First-principles data

r2SCAN+rVV10 gives monoclinic K₂ZnSiS₄ (space group C2) a computed lowest direct bandgap of 3.89 eV.
HSE06 predicts that BiIrOS2 (space group C2/m) has a computed lowest direct bandgap of 1.62 eV.
HSE06 predicts that Ra2AcSbO6 (space group R-3) has a computed lowest direct bandgap of 5.26 eV, a ρ of 8.68 g/cm3 and a decomposition energy (negative if stable) of -55 meV per atom.
r2SCAN+rVV10 predicts that monoclinic CrMoO(PO₄) (space group C2/c) has a computed lowest direct bandgap of 1.40 eV.
HSE06 gives cubic perovskite CsVF₃ a computed lowest direct bandgap of 5.00 eV and a ρ of 5.06 g/cm3.
In experiments on LiPO3 (monoclinic, P2/c), the density is 2.461 g/cm³. HSE06 predicts that LiPO3 (space group C2221) has a computed lowest direct bandgap of 7.83 eV and a ρ of 2.35 g/cm3.
HSE06 gives BaLa2O4 (space group P63/mmc) a computed lowest direct bandgap of 4.75 eV.
HSE06 predicts that orthorhombic lithium barium gold antimonide (LiBa₂AuSb₂) (space group Pmmn) has a computed lowest direct bandgap of 0.70 eV.
HSE06 predicts that orthorhombic rubidium palladium bismuth arsenide (Rb₂PdBiAs) (space group Ama2) has a computed lowest direct bandgap of 1.63 eV.
HSE06 gives monoclinic barium palladium selenide (Ba₃PdSe₅) (space group P2₁/m) a computed lowest direct bandgap of 1.56 eV.
HSE06 gives rhombohedral BaSn(BO₃)₂ (space group R-3c) a computed lowest direct bandgap of 6.01 eV.
r2SCAN+U predicts that trigonal potassium iron palladium fluoride (KFePdF₆) (space group P312) has a computed lowest direct bandgap of 2.64 eV.
In experiments on FeGaO3 (rhombohedral, R3c), the band gap is 2.26 eV (film, nanostructure, UV-vis absorption). r²SCAN gives monoclinic iron gallium oxide (FeGaO₃) (space group Pc) a computed lowest direct bandgap of 1.54 eV.
HSE06 predicts that KTaSe3 (space group P21/c) has a computed lowest direct bandgap of 0.58 eV.
PBE predicts that rhombohedral nickel manganese chromium oxide (NiMnCr₂O₆) (space group R3) has a computed lowest direct bandgap of 0.49 eV.
When MoTe2 (P63/mmc) is measured, the smallest direct gap is 1.03 eV (room-temperature photoluminescence). PBE predicts that 2H-MoTe₂ has a computed lowest direct bandgap of 1.04 eV.
r2SCAN+U predicts that rhombohedral manganese niobium oxide (MnNb₂O₆) (space group R3) has a computed lowest direct bandgap of 2.55 eV.
HSE06 gives rhombohedral PbGeBr₆ (space group R-3) a computed lowest direct bandgap of 2.04 eV.
HSE06 gives rhombohedral lithium lutetium niobium oxide (LiLu₂NbO₆) (space group R3) a computed lowest direct bandgap of 5.80 eV and a ρ of 7.16 g/cm3.
HSE06 gives Ti2N2S (space group P63/mmc) a computed lowest direct bandgap of 1.46 eV.
r2SCAN+U gives KNaCoO3 (space group Cmcm) a computed lowest direct bandgap of 0.76 eV.
HSE06 gives monoclinic potassium tantalum sulfide (KTaS₃) (space group Cc) a computed lowest direct bandgap of 1.79 eV and a ρ of 3.64 g/cm3.
HSE06 gives half-Heusler LiZnSb a computed lowest direct bandgap of 1.65 eV and a computed band gap including spin-orbit coupling of 1.14 eV.
HSE06 predicts that trigonal cesium sodium copper selenide (CsNaCu₂Se₂) (space group P-3m1) has a computed lowest direct bandgap of 1.28 eV.